## ordered Hf₀.₅Zr₀.₅O₂ in No. 7, -2.4% isotropic strain within the (001) plane
GGA-PBEsol results
remark: without LO-TO splitting
highest optical phonon frequency at Γ: 744 cm-1

## Janus SnSSe, -0.5% isotropic strain within the (0001) plane
PET-OMAD-S+D3(BJ) (machine-learned potential) results
E(ε) − E(0): 0.438 meV per atom
average in-plane stress (tensile positive): -0.602 GPa

## CdAs2 in I4122, +2% biaxial strain in the (001) plane
GGA-PBEsol results
E(ε) − E(0): 3.551 meV per atom
average in-plane stress (tensile positive): 1.193 GPa

## alpha-SnO in No. 129, +3% isotropic strain within the (001) plane
LDA results
remark: doubtful: it includes the strain energy of another functional's geometry
E(ε) − E(0): 37.40 meV per atom

## Pb₂AlNbO₆ in No. 123
MACE-MPA-0 (machine-learned potential) results
volume per atom: 12.8 Å3/atom

## Al₂S₃ in No. 9, at the lattice parameters of Ga₂S₃
HSE06@PBE results
calculated minimum direct energy gap: 4.022 eV
experimental value: unstrained Al2S3 (α, P61): band gap 4.1 eV (300 K)

## MnZnOTe in P3m1, +1% biaxial strain in the (0001) plane
GGA-PBE results
a-axis lattice constant: 3.950 angstrom
c-axis lattice parameter: 6.191 angstrom
ρ: 5.238 g cm⁻³
mean distance to the closest neighbouring atom: 2.198 angstrom
minimum distance from Te to its nearest neighbors: 2.573 angstrom
d_max from Te to its first coordination shell: 2.807 angstrom

## W₆AlSiC₄ in No. 187, +1% strain applied along the [11̄00] axis
MACE-MPA-0 (machine-learned potential) results
E(ε) − E(0): 0.864 meV per atom
axial stress under uniaxial loading (tensile positive): 2.293 GPa

## YInAl2N4 in Pmm2
r²SCAN results
harmonic average of the effective mass of holes over crystal directions: 0.423 m_0

## GeSi₂ in No. 119, +0.5% isotropic strain within the (001) plane
LDA results
calculated minimum direct energy gap: 0.438 eV

## Ni₂VSi in No. 25
GGA-PBE results
volume per atom: 11.7 Å3/atom

## γ-Si₃N₄, shear strain of +3.6% between the [001] and [110] directions
HSE06@PBE results
calculated band gap: 4.22 eV
experimental value: unstrained Si3N4 (γ, spinel, Fd-3m): band gap 5.05 eV (direct)

## Ba₂BiTaO₆ in No. 148, (101̄0) in-plane biaxial strain of +3%, no out-of-plane cell relaxation
GGA-PBEsol results
mean distance to the closest neighbouring atom: 2.207 angstrom
minimum distance from Ta to its nearest neighbors: 2.013 angstrom
d_max from Ta to its first coordination shell: 2.023 angstrom

## WMo3Te8 in Pmm2, +1.6% biaxial strain in the (010) plane
rev-vdW-DF2 results
volume per atom: 26.0 Å3/atom

## CoCuAl₃ in No. 107, -1% isotropic strain within the (001) plane
GGA-PBE results
DOS within ~0.2 eV of EF: 0.431 states/eV per atom
E(ε) − E(0): 1.489 meV per atom
average in-plane stress (tensile positive): -1.261 GPa

## stannite Cu₂ZnGeSe₄, -1.5% isotropic strain within the (001) plane
PET-OMAD-S (machine-learned potential) results
volume per atom: 21.1 Å3/atom
experimental value: unstrained Cu2ZnGeSe4 (I-42m): volume 21.73 Å³/atom (diffraction)